Crystal, Symmetry, System, measured, Functional, Remark, Result
sphalerite-type cadmium telluride, -, "biaxial ε∥ = -1.2%, (001) plane", unstrained CdTe (F-43m): electron mass = 0.11 m_e (298 K), WC, -, electron effective mass 0.05 m0
Ti4Al2CN, P-3m1, -, -, WC, -, calculated bandgap energy 0.00 eV
auricupride (AuCu3), -, P = 4 GPa, AuCu3 (Pm-3m) at ambient pressure: volume = 13.08 Å³/atom (diffraction), SCAN, -, V/N 12.5 A^3/atom
CsCl-type MgPd, Pm-3m, -, -, PBEsol, -, average DOS within approximately ±0.2 eV of the Fermi level 0.427 states/eV per atom; ħω_p (directional average) 7.606 eV; orientationally averaged ρλ figure of merit 7.977 10⁻¹⁶ Ω m²
Al3 Ir1 Ni1 Pt1, P4mm, -, -, SevenNet-l3i5 (machine-learned potential), -, lowest zone-centre optic mode frequency (negative when imaginary) 38.60 cm^-1
A15 Ti3Pt, -, -, -, PET-OMAD-S (machine-learned potential), -, isotropic aggregate VP 5.242 km/s; aggregate shear-wave velocity VS 2.857 km/s; θD^el 381.0 K
Ge2 Ru1 W1, Fm-3m, -, -, PET-MAD-S 1.6 (machine-learned potential), -, Voigt–Reuss–Hill shear modulus 68.47 GPa; isotropic Young's modulus in the Voigt–Reuss–Hill (VRH) scheme 184.0 GPa; elastic stiffness c11 275.5 GPa; elastic stiffness c12 156.1 GPa; elastic stiffness c44 75.04 GPa; νH 0.344
B6 Mo2 Ta1, R-3m, -, -, PBEsol, -, incompressibility 313 GPa
antifluorite potassium selenide, -, -, -, HSE06, -, calculated bandgap energy 2.99 eV
Y2InN3, P-3m1, -, -, PBEsol, doubtful, directionally averaged hole effective mass (harmonic mean) 0.559 m0
Na2Te, Fm-3m, at 4 GPa, -, PBEsol, doubtful, directionally averaged hole effective mass (harmonic mean) 0.600 m0
Ca2 P2 Zn1, I4/mmm, -, -, PBEsol+D3, -, lowest zone-centre optic mode frequency (negative when imaginary) 40.16 cm^-1